Calculated properties

Compound, Symmetry, System, Theory, Remark, Volume per atom [Å³/atom], measured
MnPd2 intermetallic, Pnma, +0.5% uniaxial strain along [001], CHGNet 0.3.0 (machine-learned potential), doubtful: it relaxed to a cell whose proportions differ from the given one's by over 8%, 15.2, -
aluminum nitride AlN, -, -, BLYP, -, 10.8, volume 10.43 Å³/atom (diffraction)
hexagonal LaCl3, -, +1.2% biaxial strain in the (0001) plane, MACE-MPA-0 (machine-learned potential), -, 27.7, -
cesium copper niobium selenide Cs2CuNbSe4, Fddd, +4.5% uniaxial strain along [001], PET-OMat-S (machine-learned potential), -, 36.5, "unstrained Cs2CuNbSe4 (Fddd): volume 33.39 Å³/atom (293 K, diffraction)"
kesterite Cu2ZnSnSe4, I-4, +3% biaxial strain in the (100) plane, SevenNet-0 (machine-learned potential), -, 24.3, unstrained Cu2ZnSnSe4 (I-42m): volume 22.93 Å³/atom (diffraction)
CdHgAsI, R3m, -, LDA, -, 31.6, -
ordered Ga0.5Al0.5As, R3m, -2.4% biaxial strain in the (0001) plane, MACE-MPA-0 (machine-learned potential), -, 22.7, -
CuMnO2, C2/m, -0.75% uniaxial strain along [010], PBEsol, -, 11.2, unstrained CuMnO2 (C2/m): volume 11.38 Å³/atom (diffraction)
FeB-type HfSi, -, +1% uniaxial strain along [100], PBE, -, 17.2, unstrained HfSi (Pnma): volume 16.97 Å³/atom (diffraction)
HfSi2O6, C222, -, revPBE, -, 17.4, -
ordered Mg0.8Zn0.2O, R-3m, -, PBEsol, -, 9.4, -
Ir, Im-3m, -, r2SCAN, -, 14.8, Ir (Fm-3m): volume 14.15 Å³/atom (diffraction)